We ran GGA-PBE on trigonal LaAgOTe in P3m1, #156 and found that its cell length a is 4.292 angstrom, its c-axis lattice parameter is 6.595 angstrom, its crystal density is 6.161 g/cm³ and its avg. NN distance r_NN is 2.473 angstrom.
We ran r2SCAN+rVV10 on hexagonal GeSb4Te7 in P-3m1 (+1.2% biaxial strain in the (0001) plane) and found that its cell length a is 4.326 angstrom, its c-axis lattice parameter is 23.78 angstrom, its crystal density is 6.260 g/cm³, its avg. NN distance r_NN is 3.023 angstrom, its minimum distance from Sb to its nearest neighbors is 3.011 angstrom and its maximum distance from Sb to its first-shell neighbors is 3.188 angstrom. In the lab, unstrained GeSb4Te7 (hexagonal, P-3m1) shows a = 4.21, c = 23.65 Å. In the lab, unstrained GeSb4Te7 (trigonal, P-3m1) shows a density of 6.503 g/cm³ (calculated from lattice parameters).
We ran GGA-PBE on orthorhombic Mn₃Fe₉Co₄ in Pmmm, #47 and found that its cell length a is 5.666 angstrom, its b-axis lattice constant is 5.669 angstrom, its c-axis lattice parameter is 5.679 angstrom, its crystal density is 8.221 g/cm³, its avg. NN distance r_NN is 2.453 angstrom and its minimum distance from Co to its nearest neighbors is 2.455 angstrom.
We ran rVV10 on trigonal ScGe₂InTe₅ in P3m1, #156 (under biaxial strain of -0.5% in the (0001) plane) and found that its cell length a is 4.257 angstrom, its c-axis lattice parameter is 17.28 angstrom, its crystal density is 5.774 g/cm³, its avg. NN distance r_NN is 2.941 angstrom, its minimum distance from Ge to its nearest neighbors is 2.956 angstrom and its maximum distance from Ge to its first-shell neighbors is 3.134 angstrom.
We ran GGA-PBE on TmMnCu5 in Pnma and found that its cell length a is 8.093 angstrom, its b-axis lattice constant is 4.967 angstrom and its c-axis lattice parameter is 10.20 angstrom.
We ran GGA-PBEsol on antifluorite Be₂Si and found that its cell length a is 5.257 angstrom, its crystal density is 2.108 g/cm³, its avg. NN distance r_NN is 2.276 angstrom, its minimum distance from Si to its nearest neighbors is 2.276 angstrom and its maximum distance from Si to its first-shell neighbors is 2.276 angstrom.
We ran GGA-PBEsol on trigonal Hf₄ZrTa₅Si₆ in P3, #143 and found that its cell length a is 7.674 angstrom, its c-axis lattice parameter is 5.320 angstrom, its crystal density is 11.49 g/cm³ and its avg. NN distance r_NN is 2.644 angstrom.
We ran r²SCAN on orthorhombic GaAl₄P₅ in Imm2, #44 and found that its cell length a is 3.872 angstrom, its b-axis lattice constant is 19.35 angstrom, its c-axis lattice parameter is 5.472 angstrom, its crystal density is 2.693 g/cm³, its avg. NN distance r_NN is 2.369 angstrom and its minimum distance from Ga to its nearest neighbors is 2.368 angstrom.
When CoAsP in P21 (-3.6% biaxial strain in the (001) plane) is calculated with GGA-PBE, the cell length a is 5.544 angstrom, the b-axis lattice constant is 5.529 angstrom, the c-axis lattice parameter is 5.852 angstrom, the crystal density is 6.643 g/cm³, the avg. NN distance r_NN is 2.232 angstrom and the minimum distance from P to its nearest neighbors is 2.219 angstrom.
When GeBiSbTe4 in C2/m is calculated with GGA-PBE, the cell length a is 26.93 angstrom, the b-axis lattice constant is 4.343 angstrom, the c-axis lattice parameter is 7.540 angstrom, the crystal density is 6.911 g/cm³, the avg. NN distance r_NN is 2.990 angstrom and the β (conventional cell) is 95.29 degrees.
We ran GGA-PBEsol on KAgH2S2 in P-4m2 (at 8 GPa) and found that its cell length a is 5.049 angstrom, its c-axis lattice parameter is 3.413 angstrom, its crystal density is 4.067 g/cm³, its avg. NN distance r_NN is 1.802 angstrom and its ⟨d⟩ from the Ag site to its 8 NNs is 2.727 angstrom.
We ran GGA-PBE on rhombohedral LaBiAl₂O₆ in R32, #155 (under biaxial strain of +0.75% in the (0001) plane) and found that its cell length a is 5.453 angstrom, its c-axis lattice parameter is 13.10 angstrom, its crystal density is 7.354 g/cm³, its avg. NN distance r_NN is 2.036 angstrom, its minimum distance from Al to its nearest neighbors is 1.930 angstrom and its maximum distance from Al to its first-shell neighbors is 1.943 angstrom.
When orthorhombic Ti₂SiGe in Pmmm, #47 is calculated with GGA-PBEsol, the cell length a is 3.624 angstrom, the b-axis lattice constant is 3.768 angstrom, the c-axis lattice parameter is 4.349 angstrom, the crystal density is 5.494 g/cm³ and the avg. NN distance r_NN is 2.614 angstrom.
We ran GGA-PBEsol on ZrNbCN in P4/mmm and found that its cell length a is 3.205 angstrom, its c-axis lattice parameter is 4.477 angstrom, its crystal density is 7.590 g/cm³ and its avg. NN distance r_NN is 2.238 angstrom.
We ran GGA-PBE on Na3OBr in Pm-3m and found that its cell length a is 4.608 angstrom, its crystal density is 2.797 g/cm³ and its avg. NN distance r_NN is 2.495 angstrom. In the lab, it shows a = 4.566 Å (295 K, powder X-ray diffraction).
We ran GGA-PBE on tetragonal Ti₃Ta₃C₄N₂ in P4mm, #99 and found that its cell length a is 3.107 angstrom, its c-axis lattice parameter is 13.12 angstrom, its crystal density is 9.992 g/cm³, its avg. NN distance r_NN is 2.177 angstrom, its minimum distance from Ti to its nearest neighbors is 2.163 angstrom and its maximum distance from Ti to its first-shell neighbors is 2.197 angstrom.
When tetragonal Rb₂FBr in P4/mbm, #127 (under an applied pressure of 8 GPa) is calculated with GGA-PBE, the cell length a is 7.236 angstrom, the c-axis lattice parameter is 3.672 angstrom, the crystal density is 4.661 g/cm³, the avg. NN distance r_NN is 2.792 angstrom, the minimum distance from F to its nearest neighbors is 2.651 angstrom and the maximum distance from F to its first-shell neighbors is 2.651 angstrom.
When zinc blende BeO (under biaxial strain of -1.6% in the (111) plane) is calculated with GGA-PBE, the cell length a is 3.794 angstrom, the crystal density is 3.043 g/cm³, the avg. NN distance r_NN is 1.638 angstrom, the minimum distance from O to its nearest neighbors is 1.638 angstrom, the maximum distance from O to its first-shell neighbors is 1.658 angstrom and the (111) out-of-plane strain is 0.463 %. Experimentally, unstrained BeO (P63mc) has a density of 3.02 g/cm³ (theoretical density).
We ran GGA-PBE on rhombohedral PbSnSTe in R3m, #160 (under an applied pressure of 0.5 GPa) and found that its cell length a is 4.374 angstrom, its c-axis lattice parameter is 21.45 angstrom, its crystal density is 6.806 g/cm³, its avg. NN distance r_NN is 3.019 angstrom, its minimum distance from Sn to its nearest neighbors is 3.003 angstrom and its maximum distance from Sn to its first-shell neighbors is 3.128 angstrom.
When rock salt AgCl is calculated with GGA-PBE, the cell length a is 5.606 angstrom, the crystal density is 5.404 g/cm³, the avg. NN distance r_NN is 2.803 angstrom, the minimum distance from Ag to its nearest neighbors is 2.803 angstrom and the maximum distance from Ag to its first-shell neighbors is 2.803 angstrom. When AgCl (Fm-3m) is measured, a = 5.556 Å (rock salt) and the density is 5.56 g/cm³ (cerargyrite, given as specific gravity).
We ran GGA-PBEsol on tetragonal MnAu₂ in I4/mmm, #139 (under biaxial strain of -1.5% in the (001) plane) and found that its cell length a is 3.295 angstrom, its crystal density is 15.47 g/cm³, its avg. NN distance r_NN is 2.724 angstrom, its minimum distance from Mn to its nearest neighbors is 2.724 angstrom and its (001) out-of-plane strain is 2.063 %. When unstrained MnAu2 (body-centred tetragonal, I4/mmm) is measured, the density is 15.33 g/cm³ (powder, Debye-Scherrer X-ray diffraction). When unstrained MnAu2 (tetragonal, I4/mmm) is measured, a = 3.369, c = 8.756 Å.
We ran PBE+D3(BJ) on TiReS3Se in P3m1 and found that its cell length a is 3.293 angstrom, its c-axis lattice parameter is 11.75 angstrom, its crystal density is 6.158 g/cm³, its avg. NN distance r_NN is 2.422 angstrom, its minimum distance from S to its nearest neighbors is 2.395 angstrom and its maximum distance from S to its first-shell neighbors is 2.399 angstrom.
When Hf3ZrO8 in P4/mmm is calculated with GGA-PBE, the cell length a is 3.608 angstrom, the c-axis lattice parameter is 10.20 angstrom, the crystal density is 9.435 g/cm³ and the avg. NN distance r_NN is 2.208 angstrom.
We ran r²SCAN on CrNbO4 in I-4m2 (-0.5% biaxial strain in the (110) plane) and found that its cell length a is 3.900 angstrom, its c-axis lattice parameter is 9.418 angstrom, its crystal density is 4.844 g/cm³, its avg. NN distance r_NN is 1.977 angstrom, its minimum distance from O to its nearest neighbors is 1.970 angstrom and its maximum distance from O to its first-shell neighbors is 1.999 angstrom.
When FeNiB in Amm2 (+0.5% uniaxial strain along [001]) is calculated with GGA-PBE, the cell length a is 4.215 angstrom, the b-axis lattice constant is 7.090 angstrom, the c-axis lattice parameter is 7.162 angstrom, the crystal density is 7.780 g/cm³, the avg. NN distance r_NN is 2.129 angstrom and the minimum distance from Fe to its nearest neighbors is 2.150 angstrom.
When orthorhombic Mn₂Fe₃Pt₄Ni₃ in Amm2, #38 (uniaxial strain ∥ [001]: -3%) is calculated with GGA-PBE, the cell length a is 3.772 angstrom, the b-axis lattice constant is 16.13 angstrom, the c-axis lattice parameter is 5.210 angstrom, the crystal density is 12.93 g/cm³, the avg. NN distance r_NN is 2.597 angstrom and the minimum distance from Pt to its nearest neighbors is 2.601 angstrom.
When Ge2Sb2S5 in Cm is calculated with r²SCAN, the cell length a is 12.28 angstrom, the b-axis lattice constant is 5.477 angstrom, the c-axis lattice parameter is 8.611 angstrom, the crystal density is 4.223 g/cm³, the avg. NN distance r_NN is 2.485 angstrom and the β (conventional cell) is 131.8 degrees.
When CaMn2As2 in P-3m1 (-2% biaxial strain in the (0001) plane) is calculated with GGA-PBE, the cell length a is 4.076 angstrom, the c-axis lattice parameter is 7.047 angstrom, the crystal density is 4.910 g/cm³, the avg. NN distance r_NN is 2.547 angstrom, the minimum distance from Ca to its nearest neighbors is 3.000 angstrom and the maximum distance from Ca to its first-shell neighbors is 3.000 angstrom. Measurements on unstrained CaMn2As2 (P-3m1) find a = 4.239, c = 7.027 Å (X-ray diffraction).
When orthorhombic TaSi₂C₃ in Imm2, #44 (under biaxial strain of +3% in the (001) plane) is calculated with rev-vdW-DF2, the cell length a is 2.870 angstrom, the b-axis lattice constant is 3.181 angstrom, the c-axis lattice parameter is 15.83 angstrom, the crystal density is 6.279 g/cm³, the avg. NN distance r_NN is 1.847 angstrom and the minimum distance from C to its nearest neighbors is 1.679 angstrom.
We ran GGA-PBEsol on perovskite RbMnF3 in Pm-3m and found that its cell length a is 4.207 angstrom, its crystal density is 4.402 g/cm³ and its avg. NN distance r_NN is 2.278 angstrom. Measurements on RbMnF3 (Pm-3m) find a = 4.25 Å (cubic, X-ray diffraction) and a density of 4.3 g/cm³ (298 K, X-ray density).
We ran GGA-PBEsol on hexagonal Ti₅Si₃C in P6₃/mcm, #193 (under biaxial strain of +1% in the (0001) plane) and found that its cell length a is 7.485 angstrom, its c-axis lattice parameter is 5.078 angstrom, its crystal density is 4.524 g/cm³, its avg. NN distance r_NN is 2.387 angstrom, its minimum distance from C to its nearest neighbors is 2.149 angstrom and its maximum distance from C to its first-shell neighbors is 2.149 angstrom.
When orthorhombic CoPbH₃ in Cmcm, #63 (under biaxial strain of +2.4% in the (010) plane) is calculated with rVV10, the cell length a is 3.380 angstrom, the b-axis lattice constant is 13.85 angstrom, the c-axis lattice parameter is 5.195 angstrom, the crystal density is 7.351 g/cm³, the avg. NN distance r_NN is 1.500 angstrom and the maximum distance from H to its first-shell neighbors is 1.692 angstrom.